Simulation summary

Task: estimate the HSE06 hybrid DFT result for In4AlPAs4 (No. 160) (uniaxial [11-20] strain of -3%, laterally clamped).
Answer: softest optical mode frequency at q = 0 (negative if unstable) 35.06 cm-1

Task: estimate the DFT (PBEsol) result for TaVS5 (No. 2).
Answer: E_form -0.76 eV atom⁻¹

Task: estimate the DFT (PBEsol) result for silica (No. 9) ((010) in-plane biaxial strain of -0.8%) (remark: without LO-TO splitting).
Answer: maximum zone-center phonon frequency (no LO-TO splitting) 1222 cm-1
Experiment gives unstrained SiO2 (P42/mnm) a highest zone-centre phonon of 966.2 cm⁻¹ (Raman).

Task: estimate the SCAN result for Pd2CuIn (P4/mmm).
Answer: E_form -0.42 eV atom⁻¹